Simulation summary

crystal; symmetry; case; theory; remark; result; observed
NaPrMn2O6; R32; -; hybrid DFT (HSE06); -; mean atomic volume 10.3 Å3/atom; -
Co2GeSiS6; P42cm; -; DFT (r2SCAN); -; net spin moment 0.00 μB per atom; -
CuIn2Br3; Cmcm; -; r2SCAN+rVV10; -; net spin moment 0.00 μB per atom; -
CaMgNiH4; P213; -; G0W0@r2SCAN; -; "smallest direct energy gap from single-shot GW with r²SCAN orbitals and eigenvalues 2.88 eV; smallest vertical gap minus band gap by single-shot GW on r2SCAN orbitals 0.06 eV"; -
SiHS; P64; spin-restricted; DFT (r2SCAN); -; mean atomic volume 25.4 Å3/atom; -
LuCuSi; P63/mmc; -; DFT (r2SCAN); -; mean atomic volume 17.4 Å3/atom; volume = 17.33 Å³/atom (diffraction)
rubidium metaborate; Cmc21; -; r2SCAN+rVV10; -; E_form -2.43 eV atom⁻¹; RbBO2 (R-3c): formation enthalpy = -971 kJ/mol (298 K)
GdMo6S8; R-3; -; DFT (r2SCAN); the magnetic order is undecided; net spin moment 0.00 μB per atom; -